Computed values

According to vdW-DF-C09, a sheet of P (-1.6% biaxial strain in its plane) has a conduction band minimum below the vacuum level of 4.4 eV. According to DFT (r2SCAN), ReTe2 (Pa-3, #205) (remark: doubtful: it includes the strain energy of another functional's geometry) has a formation enthalpy of 0.2 eV per atom. According to PET-OMAD-S (machine-learned potential), ordered W0.5Mo0.5O3 (Imma, #74) (+3.6% strain along the [001] axis, no transverse cell relaxation) has a ΔE vs. the undeformed cell of 5.837 meV/atom and a σ (uniaxial, tension positive) of 3.116 GPa. At the DFT-LDA level, a sheet of ZrSnSe4 (+1.6% biaxial strain in its plane) shows an avg. NN distance r_NN of 2.680 Å, a height difference Δz between the highest and lowest atoms of 3.127 Å, a shortest Sn nearest-neighbour distance of 2.692 Å and a maximum first-shell Sn–neighbour separation r_max of 2.776 Å. At the rVV10 level, Ge2Te5Y2 (P-3m1, #164) shows a density ρ of 5.508 g cm⁻³, an avg. NN distance r_NN of 3.032 Å, a lattice parameter along the a axis of 4.365 Å, a lattice constant c of 17.56 Å and a ⟨d_NN⟩ (Y site, 3-fold coordination) of 2.995 Å. At the DFT (r2SCAN) level, CaSn (Cmcm) shows a density ρ of 4.334 g cm⁻³, an avg. NN distance r_NN of 3.090 Å, a lattice parameter along the a axis of 4.823 Å, a b-axis lattice constant of 11.53 Å, a lattice constant c of 4.376 Å and a ⟨d_NN⟩ (Sn site, 9-fold coordination) of 3.255 Å. In experiments on it, a = 4.81, b = 11.54, c = 4.35 Å (base-centered orthorhombic Cmcm, single crystal, single-crystal X-ray diffraction, on the paper's own axes). At the DFT (r2SCAN) level, AlIn (Pm-3m) shows a D(E) averaged from about 0.2 eV below to about 0.2 eV above E_F of 0.435 states/eV per atom and an average band velocity magnitude at E_F of 15.33 10⁵ m/s. At the DFT (PBE) level, AsAuSr (P63/mmc, #194) ((10-10) biaxial strain, ε = +3%) shows a lattice constant c of 8.864 Å, a density ρ of 7.503 g cm⁻³, an avg. NN distance r_NN of 2.864 Å, a shortest Sr nearest-neighbour distance of 3.370 Å, a maximum first-shell Sr–neighbour separation r_max of 3.474 Å and a relative change in the (10-10) interplanar spacing of -1.695 %.